Computed values

1. InAlP2 (P-4m2): GFN1-xTB (tight binding) lowest optical phonon at the zone centre (negative if imaginary) 67.43 cm⁻¹
2. B20 MnSi (P2$_1$3), -2.4% [110] uniaxial strain: PBEsol density 6.251 g/cm³, mean distance to the nearest neighbour 2.252 Å, shortest distance from Si to its first shell of neighbours 2.237 Å, longest distance from Si to its first shell of neighbours 2.777 Å, mean transverse strain 0.540 % [experiment: unstrained MnSi (P213): density = 5.9 g/cm³ (288 K)]
3. NbPt2Se6 (C2/m): LDA volume 21 Å³ per atom
4. monoclinic ordered Si$_{0.5}$Ge$_{0.5}$S$_2$ (P2$_1$): HSE06@PBE computed smallest direct gap 2.951 eV
5. orthorhombic TaNbCrN$_3$ (Imm2): SevenNet-0 (machine-learned potential) energy of formation -0.8 eV per atom
6. elpasolite Cs₂NaBiF₆ (Fm3̄m, cubic): PBEsol computed band gap 4.9 eV
7. ZB InAs, (110) biaxial strain, ε = +3%: PBE (remark: without LO-TO splitting) top optical phonon 194 cm⁻¹ [experiment: unstrained InAs (F-43m): highest zone-centre phonon = 215 cm⁻¹ (polycrystal, far-infrared reflectivity)]
8. tetragonal Sr$_2$TiSnO$_6$ (I4/m), +3% [001] uniaxial strain: PBE (remark: doubtful) hole mass (harmonic mean over directions) 1.633 m_e
9. trigonal NbWS$_3$Te (P3m1): PBE+D3(BJ) energy of formation -0.8 eV per atom
10. trigonal Cu$_2$ZnSnO$_4$ (P$\bar{3}$m1): PBE volume 14 Å³ per atom
11. monoclinic ordered Sn$_{0.1875}$Si$_{0.3125}$Ge$_{0.5}$ (Cm), Cm ordered phase, 54% dissimilar pairs: PBE energy of formation 0.1 eV per atom
12. monoclinic PtPd$_2$TiSi$_4$ (Pm): PBE mean distance from the Ti site to its 10 nearest neighbours 2.743 Å